Simulation summary

rhombohedral MnNi3 in R-3m, No. 166 by DFT-PBEsol => density of states within about 0.4 eV of the Fermi level 1.245 states/eV per atom, spin polarisation near the Fermi level 17.23 %, largest spin moment on one atom 2.974 μB; vs experimental value: MnNi3 (Pm-3m): ordered moment 3.5 μB (for Mn, neutron diffraction)
MgPd6Ag5 in Cmmm, (010) surface, 6.0 Å film by DFT-PBEsol (remark: doubtful) => density of states within about 0.2 eV of the Fermi level 0.611 states/eV per atom
monoclinic CoNi3Pt4Si8 in Pm, No. 6, Au(Pt) center (site 1 of 4), 1 out of 8 by DFT-PBEsol => density of states within about 0.4 eV of the Fermi level 0.265 states/eV per atom
orthorhombic Al2Ga3InP6 in C222, No. 21, B(Al) center, 1 out of 4 by DFT-r2SCAN => lattice constant a 5.460 Å, lattice constant b 16.38 Å, lattice constant c 5.461 Å, mean distance from the doped site to its 4 nearest neighbours 2.088 Å, change in volume per atom -3.990 %